Simulation summary

Formula, Space group, System, lab value, Theory, Result
SrMg2Ti2O7, Imm2, at 12 GPa, -, DFT (r2SCAN), lattice parameter a 3.904 Å; lattice constant b 16.15 Å; cell parameter along the c axis 3.929 Å; theoretical density 4.610 g/cm^3; mean distance to the closest neighbouring atom 1.975 Å; smallest first-neighbour distance of magnesium 1.966 Å
ordered Ba0.25Ca0.75Te, P4/mmm, -, -, DFT (r2SCAN), lattice parameter a 4.675 Å; cell parameter along the c axis 13.09 Å; theoretical density 4.458 g/cm^3; mean distance to the closest neighbouring atom 3.190 Å
Cu3Ge, Pm-3m, -, -, DFT (r2SCAN), lattice parameter a 3.672 Å; theoretical density 8.832 g/cm^3; mean distance to the closest neighbouring atom 2.596 Å
PtTeSe, P2/m, -, -, r2SCAN+D3(BJ), lattice parameter a 5.284 Å; lattice constant b 3.884 Å; cell parameter along the c axis 6.722 Å; theoretical density 9.673 g/cm^3; mean distance to the closest neighbouring atom 2.580 Å; mean bond length at the Te site for 3-fold coordination 2.682 Å
NaIn2BiI6, R3, -, -, hybrid DFT (HSE06), lattice parameter a 8.503 Å; cell parameter along the c axis 21.53 Å; theoretical density 4.520 g/cm^3; mean distance to the closest neighbouring atom 3.177 Å
B1 CaSe, -, +1.5% uniaxial strain along [111], CaSe (Fm-3m): a = 5.91 Å (host lattice for dilute Eu2+ doping); unstrained CaSe (Fm-3m): density = 3.82 g/cm³, DFT (r2SCAN), lattice parameter a 5.958 Å; theoretical density 3.740 g/cm^3; mean distance to the closest neighbouring atom 2.979 Å; smallest first-neighbour distance of selenium 2.979 Å; longest Se–X distance (X = first-shell neighbor) 2.979 Å; average transverse strain -0.378 %
TaVAl, Imma, -, -, DFT (r2SCAN), lattice parameter a 4.970 Å; lattice constant b 5.079 Å; cell parameter along the c axis 7.310 Å; theoretical density 9.320 g/cm^3; mean distance to the closest neighbouring atom 2.654 Å; mean bond length at the Ta site for 16-fold coordination 3.007 Å
BaZn2P2, Fmmm, -, -, DFT (r2SCAN), lattice parameter a 6.732 Å; lattice constant b 6.232 Å; cell parameter along the c axis 9.788 Å; theoretical density 5.339 g/cm^3; mean distance to the closest neighbouring atom 2.725 Å; mean bond length at the P site for 4-fold coordination 2.567 Å
Sc2Pt3Al, R-3m, -, -, DFT (r2SCAN), lattice parameter a 5.404 Å; cell parameter along the c axis 12.03 Å; theoretical density 11.50 g/cm^3; mean distance to the closest neighbouring atom 2.668 Å
ordered Mg0.5Zn0.5O, P4/mmm, +1% uniaxial strain along [110], -, DFT (r2SCAN), lattice parameter a 3.011 Å; cell parameter along the c axis 4.222 Å; theoretical density 5.279 g/cm^3; mean distance to the closest neighbouring atom 2.111 Å; smallest first-neighbour distance of oxygen 2.111 Å; longest O–X distance (X = first-shell neighbor) 2.143 Å
N3Cl, Cmc21, -, -, HSE06+D3, lattice parameter a 5.757 Å; lattice constant b 11.75 Å; theoretical density 1.737 g/cm^3; mean distance to the closest neighbouring atom 1.305 Å; smallest first-neighbour distance of chlorine 1.719 Å; longest Cl–X distance (X = first-shell neighbor) 1.719 Å
ZrNb2CN2, Imm2, -, -, DFT (r2SCAN), lattice parameter a 3.179 Å; lattice constant b 4.452 Å; cell parameter along the c axis 9.682 Å; theoretical density 7.684 g/cm^3; mean distance to the closest neighbouring atom 2.210 Å
ordered Cd0.125Hg0.5Zn0.375S, P3m1, -, -, DFT (r2SCAN), lattice parameter a 4.019 Å; cell parameter along the c axis 26.79 Å; theoretical density 6.059 g/cm^3; mean distance to the closest neighbouring atom 2.444 Å
BaSi2, P6/mmm, +0.5% uniaxial strain along [11-20], "unstrained BaSi2 (P6/mmm): a = 4.39, c = 4.83 Å (diffraction); unstrained BaSi2 (orthorhombic BaSi2 type, Pnma): density = 3.54 g/cm³", DFT (r2SCAN), lattice parameter a 4.110 Å; cell parameter along the c axis 5.115 Å; theoretical density 4.274 g/cm^3; mean distance to the closest neighbouring atom 2.746 Å; smallest first-neighbour distance of silicon 2.378 Å; longest Si–X distance (X = first-shell neighbor) 2.379 Å
NiAs-type TiS, -, -2.4% uniaxial strain along [1-100], "unstrained TiS (NiAs type, P63/mmc): a = 3.28, c = 6.421 Å; unstrained TiS (P63/mmc): density = 4.46 g/cm³", DFT (r2SCAN), lattice parameter a 3.217 Å; cell parameter along the c axis 6.444 Å; theoretical density 4.521 g/cm^3; mean distance to the closest neighbouring atom 2.460 Å; smallest first-neighbour distance of sulfur 2.460 Å; longest S–X distance (X = first-shell neighbor) 2.476 Å
ordered Hf0.5Zr0.5O2, Cmmm, at 3 GPa, -, DFT (r2SCAN), lattice parameter a 6.807 Å; lattice constant b 6.822 Å; cell parameter along the c axis 3.224 Å; theoretical density 7.403 g/cm^3; mean distance to the closest neighbouring atom 2.075 Å; smallest first-neighbour distance of hafnium 2.065 Å
Pt3Al, Pm-3m, -1.5% uniaxial strain along [111], "unstrained Pt3Al (Cu3Au type, Pm-3m): a = 3.876 Å; unstrained Pt3Al (phase not stated): density = 17.453 g/cm³ (X-ray)", DFT (r2SCAN), lattice parameter a 3.882 Å; theoretical density 17.38 g/cm^3; mean distance to the closest neighbouring atom 2.727 Å; smallest first-neighbour distance of platinum 2.727 Å; longest Pt–X distance (X = first-shell neighbor) 2.763 Å; average transverse strain 0.458 %
Nb3W5, C2, -, -, DFT (r2SCAN), "lattice parameter a 5.555 Å; lattice constant b 9.099 Å; cell parameter along the c axis 5.561 Å; theoretical density 15.02 g/cm^3; mean distance to the closest neighbouring atom 2.757 Å; ∠(a, c) of the conventional cell 109.5 °"
MgMnAl, Pmmm, -, -, DFT-PBEsol, lattice parameter a 2.812 Å; lattice constant b 4.144 Å; cell parameter along the c axis 4.668 Å; theoretical density 3.242 g/cm^3; mean distance to the closest neighbouring atom 2.578 Å; mean bond length at the Mn site for 10-fold coordination 2.654 Å
K3Cu3P2, R-3m, at 4 GPa, "K3Cu3P2 (R-3m) at ambient pressure: a = 5.72, c = 19.93 Å (diffraction)", hybrid DFT (HSE06), lattice parameter a 5.511 Å; cell parameter along the c axis 19.50 Å; theoretical density 3.594 g/cm^3; mean distance to the closest neighbouring atom 2.614 Å; smallest first-neighbour distance of potassium 3.125 Å; longest K–X distance (X = first-shell neighbor) 3.618 Å
ZrTiSe2Te2, P3m1, -, -, r2SCAN+rVV10, lattice parameter a 3.776 Å; cell parameter along the c axis 12.90 Å; theoretical density 5.757 g/cm^3; mean distance to the closest neighbouring atom 2.692 Å
Mg2Zn3Al, R-3m, -, -, DFT (r2SCAN), lattice parameter a 5.191 Å; cell parameter along the c axis 12.83 Å; theoretical density 4.522 g/cm^3; mean distance to the closest neighbouring atom 2.748 Å; mean bond length at the Mg site for 16-fold coordination 3.086 Å
CaO2, Immm, -, CaO2 (I4/mmm): density = 3.23 g/cm³, hybrid DFT (HSE06), lattice parameter a 3.971 Å; lattice constant b 4.211 Å; cell parameter along the c axis 4.578 Å; theoretical density 3.126 g/cm^3; mean distance to the closest neighbouring atom 1.779 Å
HfPt2Au, I4/mmm, -, -, DFT (r2SCAN), lattice parameter a 4.066 Å; cell parameter along the c axis 8.057 Å; theoretical density 19.08 g/cm^3; mean distance to the closest neighbouring atom 2.862 Å; smallest first-neighbour distance of gold 2.862 Å; longest Au–X distance (X = first-shell neighbor) 2.875 Å
ordered K0.5Na0.5Mg0.25Zn0.75P, Fmm2, +3% uniaxial strain along [100], -, hybrid DFT (HSE06), lattice parameter a 8.573 Å; lattice constant b 8.350 Å; cell parameter along the c axis 14.82 Å; theoretical density 2.933 g/cm^3; mean distance to the closest neighbouring atom 2.720 Å; smallest first-neighbour distance of phosphorus 2.462 Å
AlB6N4P3, R3m, +1.5% biaxial strain in the (0001) plane, -, DFT (r2SCAN), lattice parameter a 2.991 Å; cell parameter along the c axis 50.64 Å; theoretical density 3.058 g/cm^3; mean distance to the closest neighbouring atom 1.682 Å; smallest first-neighbour distance of boron 1.524 Å; longest B–X distance (X = first-shell neighbor) 1.951 Å
CdSiN2, I-42d, -1.5% biaxial strain in the (001) plane, -, DFT (r2SCAN), lattice parameter a 4.740 Å; cell parameter along the c axis 8.332 Å; theoretical density 5.980 g/cm^3; mean distance to the closest neighbouring atom 1.874 Å; smallest first-neighbour distance of nitrogen 1.743 Å; longest N–X distance (X = first-shell neighbor) 1.743 Å
CsVN2, Fd-3m, -, -, hybrid DFT (HSE06), lattice parameter a 8.273 Å; theoretical density 4.971 g/cm^3; mean distance to the closest neighbouring atom 2.201 Å
ordered Hf0.5Zr0.5TiAs, I4mm, at 10 GPa, -, DFT (r2SCAN), lattice parameter a 3.685 Å; cell parameter along the c axis 14.54 Å; theoretical density 8.668 g/cm^3; mean distance to the closest neighbouring atom 2.650 Å; smallest first-neighbour distance of hafnium 2.703 Å; longest Hf–X distance (X = first-shell neighbor) 2.772 Å
IrPt2, P-3m1, -, -, DFT (r2SCAN), lattice parameter a 2.780 Å; cell parameter along the c axis 6.714 Å; theoretical density 21.52 g/cm^3; mean distance to the closest neighbouring atom 2.729 Å
Cs2AgTaSe4, Fddd, +1% uniaxial strain along [010], -, DFT-PBEsol, lattice parameter a 6.024 Å; lattice constant b 14.60 Å; cell parameter along the c axis 24.97 Å; theoretical density 5.265 g/cm^3; mean distance to the closest neighbouring atom 2.741 Å; smallest first-neighbour distance of silver 2.614 Å
HfTa3C4, Cmmm, -, -, DFT (r2SCAN), lattice parameter a 6.369 Å; lattice constant b 9.006 Å; cell parameter along the c axis 3.179 Å; theoretical density 14.01 g/cm^3; mean distance to the closest neighbouring atom 2.238 Å